Calculations on monoclinic AsO4Ta (#7) with DFT (PBEsol) yield a lattice constant a of 5.063 Å, a lattice constant b of 5.494 Å, a lattice constant c of 5.571 Å, a density of 6.961 g/cm³, a mean distance to the nearest neighbour of 1.864 Å and a β of the conventional cell of 100.0 °. Calculations on the (11-20) surface of CrHf2CN2 (P3m1) (9.5 Å film) with DFT (PBEsol) yield a density of states within about 0.2 eV of the Fermi level of 0.295 states/eV per atom, a spin polarisation near the Fermi level of -8.36 % and a largest spin moment on one atom of 1.564 μB. With PET-OMAD-S (machine-learned potential), we obtain for Mg2Be4PN3 (Cm) a formation energy of -0.81 eV/atom. With DFT (PBEsol), we obtain for the monoclinic CoRh (100) surface (#12) (d_slab = 12.5 Å) a mean distance to the nearest neighbour of 2.493 Å, a distance between the film's outermost nuclei of 10.45 Å and a shortest distance between two atoms of 2.426 Å. With r2SCAN meta-GGA, we obtain for fcc aluminum a volume of 15.9 Å³/atom. Measurements on it find a volume of 16.41 Å³/atom (diffraction). Calculations on the tetragonal BaO6PbSn2 (100) surface (#121) (d_slab = 11.7 Å) with PET-OMat-S (machine-learned potential) yield a surface energy of 0.91 J/m2. Calculations on YScInN3 (Imm2) with DFT (PBE) yield a lattice constant a of 3.345 Å, a lattice constant b of 4.746 Å, a lattice constant c of 9.936 Å, a density of 6.121 g/cm³, a mean distance to the nearest neighbour of 2.310 Å and a shortest distance between two atoms of 2.268 Å. Calculations on the monoclinic ordered Mg0.5Zn0.5O (010) surface (#8) (d_slab = 4.9 Å) with DFT-LDA yield an electron affinity of 3.39 eV.